First-principles data

trigonal BeCd2Se3 in P3m1 by PET-OMat-S+D3(BJ) (machine-learned potential) => V/N 24 Å^3/atom
trigonal Hf3S3Se2Te in P3m1, biaxially strained by +1.5% in the (0001) plane by DFT-LDA => V/N 23 Å^3/atom
orthorhombic Sr2HfS4 in Pbam by GGA-PBEsol => V/N 24 Å^3/atom
La2TiInO6 in R-3 by r²SCAN => V/N 13 Å^3/atom
Ca2P2O7 in C2/m by optB88-vdW+U => V/N 13 Å^3/atom; vs measured: Ca2P2O7 (P41): volume = 12.27 Å³/atom (diffraction)
FrFeF6 in R-3 by SCAN+rVV10 => V/N 16 Å^3/atom
MoNb2Al9 in Fmmm by r2SCAN+SOC => V/N 15 Å^3/atom
hexagonal cadmium(II) sulfide, uniaxial strain ∥ [0001]: -2% by r²SCAN => V/N 25 Å^3/atom; vs measured: unstrained CdS (P63mc): volume = 25.12 Å³/atom (diffraction)
rhombohedral Cs2Rb2BeAsP in R3m by HSE => V/N 40 Å^3/atom
Al4HfTiO10 in Amm2 by DFT-LDA => V/N 10 Å^3/atom
tetragonal LiCd2AlSe4 in I-42m by HSE => V/N 26 Å^3/atom
triclinic Al4Se5S in P1 by PET-OMAD-S+D3(BJ) (machine-learned potential) => V/N 23 Å^3/atom